DFT results

According to PET-MAD-S 1.6 (machine-learned potential), cubic strontium fluoride has a volume of 16.2 Å³/atom. In experiments on SrF2 (Fm-3m), the volume is 15.54 Å³/atom (diffraction).
At the rVV10 level, Mg3CdAt8 in I-42m, no. 121 shows a volume of 43.5 Å³/atom.
According to SOGGA, Ag2CdSiSe3Te in Cm, no. 8 (-3% (100) biaxial strain) has a volume of 25.0 Å³/atom.
According to TM, TaPt in Cmcm has a volume of 16.4 Å³/atom.
At the DFT-LDA level, calcium zirconate (CaZrO3) in R-3c, no. 167 shows a volume of 12.7 Å³/atom. In the lab, CaZrO3 (Pm-3m) shows a volume of 12.99 Å³/atom (diffraction).
At the GGA-PBEsol level, indium bismuthide (InBi) in P4/nmm, no. 129 shows a volume of 29.2 Å³/atom. Measurements on it find a volume of 29.88 Å³/atom (diffraction).
At the HSE12 level, PdNi2Al in P4/mmm, no. 123 (remark: doubtful: the cell isn't fully relaxed) shows a volume of 12.8 Å³/atom.
At the r2SCAN+rVV10 level, RbMgSbCl6 in P312, no. 149 shows a volume of 30.7 Å³/atom.
According to GGA-PBEsol, TaTe4 in P4/mcc has a volume of 28.8 Å³/atom. Experiment gives TaTe4 (P4cc) a volume of 28.89 Å³/atom (diffraction).
According to GGA-PBEsol, MgYPdGa in F-43m has a volume of 19.0 Å³/atom.
According to OFR2, LuIrSi3 in I4mm, no. 107 has a volume of 16.5 Å³/atom.
According to r2SCAN+SOC, Cu2HgPbS4 in I-42m, no. 121 (at 2 GPa) has a volume of 21.4 Å³/atom.
At the PET-MAD-S 1.6 (machine-learned potential) level, B6P2AsSb3 in P3m1, no. 156 (-2.4% (10-10) biaxial strain) shows a volume of 14.6 Å³/atom.
At the GGA-PBEsol level, ReRh2 in Cmcm (at 5 GPa) shows a volume of 13.5 Å³/atom.
According to r2SCAN meta-GGA, Ga4AlN5 in R3m, no. 160 has a volume of 11.2 Å³/atom.
According to r2SCAN0, RbK4F5 in C2/m, no. 12 has a volume of 19.3 Å³/atom.
According to HSE06 hybrid DFT, Sc2MoAl3 in R-3m, no. 166 has a volume of 18.0 Å³/atom.
According to rVV10, SnMgSe2 in P6_3mc, no. 186 has a volume of 29.3 Å³/atom.
At the DFT-LDA level, A15 vanadium-gallium in Pm-3n, no. 223 (-3% (001) biaxial strain) shows a volume of 12.5 Å³/atom.
According to GGA-PBEsol, Ti6N in P-31m, no. 162 (+0.5% (0001) biaxial strain) has a volume of 15.0 Å³/atom.
According to PET-OMat-S (machine-learned potential), TaWMo2N4 in Amm2 has a volume of 10.4 Å³/atom.
At the B3LYP level, hexagonal chromium disilicide shows a volume of 11.8 Å³/atom. When it is measured, the volume is 12.02 Å³/atom (diffraction).
At the MACE-MPA-0 (machine-learned potential) level, Zn2SnSiAsP3 in P1, no. 1 shows a volume of 22.1 Å³/atom.
At the GGA-PBEsol level, TaW2S4 in C2/m, no. 12 shows a volume of 16.0 Å³/atom.
According to r2SCAN+D3(BJ)-ATM, white phosphorus in P-1, no. 2 (at 1.5 GPa) has a volume of 23.4 Å³/atom. In experiments on P (P-1) at ambient pressure, the volume is 26.47 Å³/atom (158 K, diffraction).
According to r2SCAN meta-GGA, Ba2Zn4Bi3P in C222, no. 21 has a volume of 26.4 Å³/atom.
At the PBEsol+D4 level, RbKMgH4 in I4mm, no. 107 shows a volume of 15.8 Å³/atom.
According to HSE06 hybrid DFT, Ba4Mg2BiAsSb2 in Pm has a volume of 37.0 Å³/atom.
At the DFT-LDA level, Cu5In in C2/m (+1.5% biaxial strain in the (001) plane) shows a volume of 12.6 Å³/atom.
According to rev-vdW-DF2, Cs2CdS2 in Ibam, no. 72 has a volume of 35.5 Å³/atom.
According to HISS+SOC, Rb2InLaI6 in R3, no. 146 (at 1 GPa) has a volume of 47.0 Å³/atom.
According to r2SCAN+D3(BJ), MgGeP2O8 in C2/m (-1% uniaxial strain along [001]) has a volume of 10.2 Å³/atom.